Computed values

formula	symmetry	system	functional	remark	result	experiment
orthorhombic KNb₃O₈	Cmcm, no. 63	r²SCAN-relaxed geometry	r²SCANh	-	calculated Eg 3.93 eV	optical gap 3.06 eV (solid-state synthesis, photocatalyst powder)
Cs2CuCl4	Pnma	-	PBEsol	-	volume 31.7 Å^3/atom	volume 32.86 Å³/atom (diffraction)
B1 LiF	-	-	BEEF-vdW	-	bulk elastic modulus 64 GPa	bulk modulus 67 GPa (cubic, polycrystal, 293 K)
Cs3As	P63cm	-	r2SCAN	-	formation energy -0.41 eV atom⁻¹	-
PbCrO4	P21/c	on the r2SCAN structure	r²SCAN with its own U and V	-	calculated Eg 2.92 eV	band gap 2.3 eV (monazite, monoclinic P21/n, optical absorption)
calcite CaCO₃	R3̄c, no. 167	-	r²SCAN+D3	of the electrons alone, at long wavelengths	refractive index n 1.62; birefringence Δn 0.172	refractive index 1.59 (powder, mean index), size of the birefringence 0.172 (calcite, optically negative)
half-Heusler LuPtBi	F-43m	-	revPBE+D3	-	volume 23.6 Å^3/atom	-
perovskite RbMnF₃	-	-	HSE06	-	volume 15.4 Å^3/atom	-
orthorhombic YTiO₃	-	-	BLYP	-	site-resolved spin magnetic moment of Ti 0.66 μB	ordered moment 0.77 μB (powder, for Ti, low temperature, neutron diffraction)
B1 CaO	-	-	LDA	-	transverse optical phonon frequency at the Γ point 291 1/cm	zone-centre TO phonon 295 cm⁻¹
cubic Laves phase LaPt₂	-	-	SCAN	-	volume 19.4 Å^3/atom	volume 19.43 Å³/atom (diffraction)
hexagonal Zr₅Sn₃	P6₃/mcm, no. 193	-	BLYP	-	formation energy -0.39 eV atom⁻¹	formation enthalpy -569.6 kJ/mol (direct synthesis calorimetry)
orthorhombic CsDyCdSe₃	Cmcm, no. 63	-	HSE06	4f levels left out	calculated Eg 3.07 eV	band gap 2.57 eV (single crystal, (010) face)
AlB2-type YB2	P6/mmm	-	PBEsol	-	formation energy -0.63 eV atom⁻¹	-
orthorhombic Co₂Si	Pnma, no. 62	-	MS2	-	volume 10.4 Å^3/atom	volume 10.89 Å³/atom (diffraction)
orthoferrite TmFeO₃	-	-	revPBE	in its own antiferromagnetic order; 4f moments left out	magnetic moment 0.00 μB per atom	-
cubic BaSnO₃	-	-	HSE06+D3	-	formation energy -2.43 eV atom⁻¹	-
orthorhombic GeS2	Fdd2	-	HSE06+D3	-	calculated Eg 3.56 eV	GeS2 (phase not stated): band gap 3.4 eV
TiFe	Pm-3m	-	optB88-vdW	-	volume 12.7 Å^3/atom	volume 13.18 Å³/atom (diffraction)
otavite (CdCO₃)	R3̄c, no. 167	-	vdW-DF2	-	lattice constant a 5.067 Å; lattice parameter c 16.705 Å	a = 4.92, c = 16.295 Å (powder XRD)
PbF2	Fm-3m	-	r2SCAN	-	calculated Eg 4.94 eV	band gap 5.84 eV (298 K, reflectance)
trigonal Ba₃Bi₂TeO₉	P3̄c1, no. 165	r²SCAN-relaxed geometry	G₀W₀@r²SCAN	-	calculated lowest direct bandgap 3.75 eV	-
1T-PtS₂	-	-	PBE0	it relaxed far from the starting structure	volume 23.3 Å^3/atom	volume 18.26 Å³/atom (diffraction)
α-TeO₂	P4₁2₁2, no. 92	r²SCAN-relaxed geometry	CAM-B3LYP	-	calculated Eg 7.12 eV	optical gap 3.75 eV (α)